## K2AgSb (Cmcm), uniaxially strained by -2.25% along [100]
r2SCAN results
unit-cell parameter a: 10.25 Å
length of lattice vector b: 8.373 Å
c-axis length: 6.279 Å
theoretical density: 3.794 g/cm³
mean distance to the closest neighbouring atom: 3.107 Å
smallest first-neighbour distance of antimony: 2.705 Å

## CuGaS2 (Cc)
PET-OMAD-S (machine-learned potential) results
formation energy from the elements: -0.62 eV per atom

## Rb2BaPtO4 (I-4m2)
HSE06 results
remark: without LO-TO splitting
highest phonon wavenumber at q = 0 (without LO–TO splitting): 732 cm^-1

## BaCaAuAg (F-43m)
HISS results
bulk elastic modulus: 31 GPa

## YAlO3 (P63cm)
r2SCAN results
highest Γ-point phonon frequency of the simulation cell: 862.0 cm^-1

## BaPtAu4 (Cmmm)
SevenNet-0 (machine-learned potential) results
average volume per atom: 22.5 A^3/atom

## CrB-type MoB, (010) in-plane biaxial strain of +0.5%
HSE06 results
remark: without LO-TO splitting
highest phonon wavenumber at q = 0 (without LO–TO splitting): 678 cm^-1

## ZrNbSi2Sb2 (P4mm)
HSE06 results
average volume per atom: 19.0 A^3/atom

## MnGe4S2Se3 (R3m)
PBEsol results
remark: not the ground state; doubtful: the gap is so narrow that the bands may be inverted
electron band mass: 0.46 m_e

## Sr2Fe2OS2Br2 (I4/mmm)
HSE06 results
average volume per atom: 21.0 A^3/atom

## CaOsO4 (I4_1/a)
r2SCAN+rVV10 results
formation energy from the elements: -1.90 eV per atom

## LaAlSeS (Pm), -0.8% biaxial strain in the (001) plane
PET-OMAD-S (machine-learned potential) results
lowest optical phonon frequency at Γ (imaginary shown as negative): 106.8 cm^-1

## La2FeNiO6 (R-3)
r2SCAN results
remark: doubtful
formation energy from the elements: -2.63 eV per atom

## ordered ZrSe0.5S0.5 (Imma)
r2SCAN results
average distance between Se and its 6 nearest neighbours: 2.791 Å

## skippenite (Bi2Se2Te) (R-3m)
r2SCAN+D3(BJ) results
average volume per atom: 30.8 A^3/atom
measured: volume 29.43 Å³/atom (diffraction)

## NbRuO4 (Cmmm)
HSE06 results
remark: doubtful: the cells may be in different spin or electronic states, so their differences needn't come from the stated change
lowest optical phonon frequency at Γ (imaginary shown as negative): -141.6 cm^-1